First-principles data

| Crystal | Space group | Theory | Remark | Calculated direct band gap [eV] | lab value |
|---|---|---|---|---|---|
| RbCaAs | P4/nmm | r²SCAN | - | 2.03 | - |
| CoFe$_3$O$_6$ | C2 | r2SCAN+U | - | 1.60 | - |
| neodymium chromite | Pnma | r²SCAN | 4f levels left out | 2.53 | optical gap 3.1 eV (at room temperature, from a Tauc plot of absorption, on a polycrystal) |
| cubic double perovskite barium zinc tungstate | - | HSE06 | - | 4.56 | - |
| SrZn(CO$_3$)$_2$ | P-42$_1$m | HSE06 | - | 5.61 | - |
| tribarium silicate | I4/mcm | HSE06 | - | 5.04 | - |